## Mn$_2$Be$_{17}$ (R$\bar{3}$m, no. 166)
DFT (r2SCAN) results
heat of formation: -0.09 eV per atom

## Ti$_2$Ga$_3$ (P4/m, no. 83)
DFT (PBE) results
calculated bandgap: 0.00 eV

## LaB3O6 (R3)
hybrid DFT (HSE06) results
calculated bandgap: 7.25 eV

## Pt$_2$PbBi (P$\bar{6}$m2, no. 187)
DFT (r2SCAN) results
shear modulus: 33 GPa
Young's modulus of elasticity: 91 GPa

## ThCoH$_4$ (P2$_1$/m, no. 11)
PBEsol+DMFT at 600 K with a fixed double counting results
magnetic-ion character at the poorer band edge in DMFT, set to 0 if gapless or if a wide band determines the gap: 0.0 %

## Li$_4$Fe$_4$MoO$_{10}$ (C2/m, no. 12)
r²SCAN+U results
net magnetization: 0.95 μ_B/atom

## CaNi$_2$Al$_3$ (P6/mmm, no. 191)
DFT (r2SCAN) results
mass density: 4.10 g/cm^3
signed distance to the hull of all other phases (positive above): 80 meV per atom
E$_{coh}$ per atom: 4.17 eV per atom
density of states at the Fermi level: 0.63 per eV per atom

## YAu$_2$ (P6/mmm, no. 191)
DFT (r2SCAN) results
net magnetization: 0.00 μ_B/atom

## CaMn$_2$O$_4$ (I4$_1$/a, no. 88)
r²SCAN+U+rVV10 results
mass density: 4.43 g/cm^3
signed distance to the hull of all other phases (positive above): 71 meV per atom
measured: CaMn2O4 (marokite, Pbcm): density = 4.64 g/cm³ (measured specific gravity)

## Zr$_2$Cu$_2$Pb (P4/mbm, no. 127)
DFT (r2SCAN) results
mass density: 9.25 g/cm^3
signed distance to the hull of all other phases (positive above): 59 meV per atom
E$_{coh}$ per atom: 4.63 eV per atom
density of states at the Fermi level: 0.46 per eV per atom

## LuScIr$_6$B$_4$ (P6/mmm, no. 191)
DFT (r2SCAN) results
net magnetization: 0.00 μ_B/atom

## CsPb$_2$GaO$_6$ (C2/m, no. 12)
hybrid DFT (HSE06) results
calculated bandgap: 2.91 eV

## Cs$_2$Zn$_3$SnAs$_4$ (P4$_2$/mcm, no. 132)
r²SCAN+rVV10 results
mass density: 5.49 g/cm^3
signed distance to the hull of all other phases (positive above): 8 meV per atom
E$_{coh}$ per atom: 2.69 eV per atom

## CsPrCdSe$_3$ (Cmcm, no. 63)
hybrid DFT (HSE06) results
remark: 4f levels left out
calculated min. direct gap: 2.95 eV

## BaSrFe$_4$O$_8$ (P$\bar{3}$1m, no. 162)
DFT (PBE) results
maximum local magnetic moment: 3.16 Bohr magnetons
μ_0M_s: 0.00 T
E(lowest non-FM order) − E(FM): -662 meV per magnetic atom

## Y$_3$Rh (Pnma, no. 62)
DFT (r2SCAN) results
heat of formation: -0.52 eV per atom

## PbWO$_4$ (Cmc2$_1$, no. 36)
r²SCANh results
heat of formation: -1.98 eV per atom
measured: PbWO4 (I41/a): formation enthalpy = -1121 kJ/mol (298 K, Kubaschewski's thermochemical tables)

## BaBe2V2O8 (P-3)
hybrid DFT (HSE06) results
calculated bandgap: 5.10 eV

## AlVO$_4$ (I$\bar{4}$, no. 82), temperature: 800
PET-MAD corrected by r²SCAN, by classical dynamics results
average linear CTE (300–800 K): -20.5 ppm/K

## Ni3Pd3Si2B (P-62m)
DFT (r2SCAN) results
mass density: 8.91 g/cm^3
signed distance to the hull of all other phases (positive above): 95 meV per atom
E$_{coh}$ per atom: 5.09 eV per atom
density of states at the Fermi level: 0.42 per eV per atom

## GeSb$_4$Se$_4$ (P$\bar{3}$m1, no. 164)
r²SCAN+D4 results
mass density: 5.87 g/cm^3
signed distance to the hull of all other phases (positive above): 39 meV per atom
density of states at the Fermi level: 0.01 per eV per atom

## SbNS$_2$F$_6$ (C2/m, no. 12)
r²SCAN+rVV10 results
net magnetization: 0.00 μ_B/atom

## NaSrCu$_2$F$_7$ (C2/c, no. 15)
DFT (r2SCAN) results
maximum altermagnetic splitting ΔE$_{max}$: 0.14 eV
mean altermagnetic spin-splitting energy ⟨ΔE⟩: 0.031 eV
energy of the lowest non-altermagnetic order relative to the lowest altermagnetic order: 1.5 meV per magnetic atom

## Bi$_2$ONI (Cccm, no. 66)
r²SCAN+D4 results
V/N: 22.0 Å3/atom

## RbKPd (Pnma, no. 62)
DFT (PBE) results
V/N: 39.2 Å3/atom

## Ho$_2$HgO$_4$ (C2/m, no. 12)
hybrid DFT (HSE06) results
remark: 4f levels left out
calculated min. direct gap: 3.89 eV

## CsNbMo2Te3 (P21/m)
r²SCAN+rVV10 results
heat of formation: -0.63 eV per atom

## S$_2$N$_2$ (P2$_1$/c, no. 14)
r²SCAN+D4 results
magnitude of the lattice energy: 76.4 kJ/mol
E$_{latt}$ (no dispersion correction): 46.1 kJ/mol

## YMnGe (Pnma, no. 62)
DFT (r2SCAN) results
heat of formation: -0.70 eV per atom

## PaNSe (P4/nmm, no. 129)
r²SCAN+rVV10 results
B$_0$: 137 GPa

## GdSiTe$_3$ (C2/m, no. 12)
r²SCAN+rVV10 results
V/N: 34.2 Å3/atom

## LiMn$_2$BO$_4$ (Pc, no. 7), double counting: following, kelvin: 600
PBEsol+DMFT at 600 K, paramagnetic results
E$_g$ (DMFT, paramagnetic): 4.3 eV
max. long-lived local moment m$_z$ (DMFT, PM phase): 4.8 Bohr magnetons
maximum DMFT instantaneous local moment √⟨m_z²⟩: 4.83 Bohr magnetons